- Au6In2Sb (C2/m): DFT (PBEsol) cell volume per atom 19.1 Å³/atom
- Sr4In3Al (Pmm2): DFT (PBEsol) DOS within ~0.2 eV of E_F 0.569 states/eV per atom
- V₃Se₄ (P1̄, No. 2), uniaxial strain ∥ [001]: +1.5%: DFT (r2SCAN) (remark: doubtful: it relaxed to a cell whose proportions differ from the given one's by over 8%) total magnetic moment per atom 0.57 μB per atom
- TiWO₅ (Pmc2₁, No. 26): DFT (PBEsol) cell volume per atom 15.9 Å³/atom
- Ti₂Cr₂N₃ (I4/mmm, No. 139), +2.25% [110]/[001] shear strain: DFT (PBEsol) DOS within ~0.2 eV of E_F 0.582 states/eV per atom, strain energy E_s 2.054 meV atom⁻¹, shearing stress (τ) 3.120 GPa
- LaRhPdSbAs (P4/nmm, No. 129), -4.5% (001) biaxial strain: DFT (r2SCAN) (remark: doubtful) DOS within ~0.2 eV of E_F 0.408 states/eV per atom, strain energy E_s 46.76 meV atom⁻¹
- chromium(II) sulfide (P6₃/mmc, No. 194): MS-PBEl (remark: not the ground state) total magnetic moment per atom 1.97 μB per atom
- Fe₄IrAl₅ (P4/mmm, No. 123), +0.8% (001) biaxial strain: DFT (PBEsol) total magnetic moment per atom 0.26 μB per atom
- Ti₂CrSi₆ (C222, No. 21), at the lattice parameters of V₂CrSi₆: DFT (r2SCAN) average nearest-neighbor distance 2.442 Å, mean distance d_avg of the 10 nearest atoms from the Ti site 2.552 Å
- K₄Sn₄As₂SbP (Cm, No. 8): DFT (LDA) (remark: doubtful: it includes the strain energy of another functional's geometry) formation enthalpy -0.38 eV/atom
- Ba2MnZnO2SeS (P3m1), spins ferromagnetic: hybrid DFT (HSE06) maximum local spin moment 4.458 μ_B
- MoCr₈ (I4/mmm, No. 139): PET-OMat-S (machine-learned potential) formation enthalpy 0.04 eV/atom
- KUCuS3 (Cmcm): CHGNet 0.3.0 (machine-learned potential) cell volume per atom 23.7 Å³/atom [measured: volume 23.66 Å³/atom (293 K, diffraction)]
- Mn₂Pt₃Zn (P3̄m1, No. 164): DFT (r2SCAN) (remark: not the ground state) total magnetic moment per atom 1.54 μB per atom
- Cu2SnTe3 (Cmc21), -2% biaxial strain in the (001) plane: DFT (r2SCAN) cell volume per atom 27.9 Å³/atom
- La2Sc4As2S (Cm), -1.6% biaxial strain in the (001) plane: DFT (PBEsol) DOS within ~0.2 eV of E_F 0.933 states/eV per atom, strain energy E_s 4.162 meV atom⁻¹, average in-plane stress (tensile positive) -1.829 GPa
- Rh8Cu (I4/mmm): DFT (LDA) DOS within ~0.2 eV of E_F 1.689 states/eV per atom
- RaMoF₆ (R3̄m, No. 166), +1% (112̄0) biaxial strain: DFT (r2SCAN) strain component in the direction normal to (112̄0) -0.762 %
- In₅GaSe₆ (Cm, No. 8): rev-vdW-DF2 formation enthalpy -0.49 eV/atom
- Ta₅WFe₄ (P4/mmm, No. 123), under 3 GPa: r2SCAN+rVV10 DOS within ~0.2 eV of E_F 0.671 states/eV per atom, electron spin polarization in an energy window around E_F 30.84 %, maximum local spin moment 1.614 μ_B
- Ge₅Se₇ (C2/m, No. 12): DFT (r2SCAN) cell volume per atom 24.3 Å³/atom
- IrAlO₄ (I4₁md, No. 109), under 10 GPa: MS-B86bl cell volume per atom 9.6 Å³/atom
- tetragonal copper cadmium germanium selenide: hybrid DFT (HSE06) calculated bandgap 0.86 eV [measured: band gap 1.2 eV (α, stannite type)]
- arsenic dioxide (Im3̄m, No. 229): rev-vdW-DF2 calculated bandgap 0.00 eV